According to DFT (r2SCAN), CNiY (P4_2/mmc) has a modulus of rigidity of 64 GPa and an E-modulus of 167 GPa.
According to r2SCAN+rVV10, CuEr5S4 (C2/m) has a modulus of rigidity of 56 GPa and an E-modulus of 141 GPa.
At the r2SCAN+rVV10 level, As2Au3Rb3 (R-3m) shows a modulus of rigidity of 10 GPa and an E-modulus of 27 GPa.
Experimentally, CNTi2 (alloy, Fm-3m) has a Young's modulus of 430 GPa (sound velocity). According to DFT (r2SCAN), CNTi2 (R-3m) has a modulus of rigidity of 209 GPa and an E-modulus of 502 GPa.
According to r2SCAN+rVV10, NaCl-type SeSr has a modulus of rigidity of 31 GPa and an E-modulus of 76 GPa.
At the r2SCAN+U level, RaMgCrF7 (P21/c) shows a modulus of rigidity of 34 GPa and an E-modulus of 88 GPa.
At the DFT (r2SCAN) level, AgF6Sn (P-1) shows a modulus of rigidity of 14 GPa and an E-modulus of 35 GPa.
At the DFT (r2SCAN) level, Ba2IrO4 (I4/mmm) shows a modulus of rigidity of 55 GPa and an E-modulus of 143 GPa.
At the DFT (r2SCAN) level, AuPd6Te (Fm-3m) shows a modulus of rigidity of 33 GPa and an E-modulus of 92 GPa.
At the r2SCAN+rVV10 level, L12 AgAu3 (Pm-3m) shows a modulus of rigidity of 27 GPa and an E-modulus of 75 GPa.
At the r2SCAN+rVV10 level, P4Se5 (P2_1) shows a modulus of rigidity of 5 GPa and an E-modulus of 13 GPa.
According to DFT (PBEsol), GaSnTi4 (P-6m2) has a modulus of rigidity of 65 GPa and an E-modulus of 166 GPa.
At the r2SCAN+U level, Mn3Ga2O8 (C2/m) shows a modulus of rigidity of 64 GPa and an E-modulus of 165 GPa.
According to DFT (r2SCAN), Cu4Si4Tm3 (Immm) has a modulus of rigidity of 88 GPa and an E-modulus of 213 GPa.
At the r2SCAN+rVV10 level, Bi2CdSi (I-42d) shows a modulus of rigidity of 18 GPa and an E-modulus of 47 GPa.
At the DFT (r2SCAN) level, TiCo6Ge6 (P6/mmm) shows a modulus of rigidity of 113 GPa and an E-modulus of 283 GPa.